Benchmark for Ruddlesden-Popper SrLa2Al2O7

Debye temperature
- calculated, HSE: 581 K
- calculated, r²SCAN: 577 K
- lab: 586 K (polycrystal, 88.1% dense, from elastic constants, ultrasonic sound velocities)

Poisson's ratio
- calculated, r²SCAN: 0.27
- lab: 0.203

Shear modulus
- calculated, r²SCAN: 97 GPa
- calculated, r2SCAN+rVV10: 100 GPa
- calculated, HSE: 99 GPa
- lab: 100 GPa (polycrystal, 88.1% dense, ultrasonic)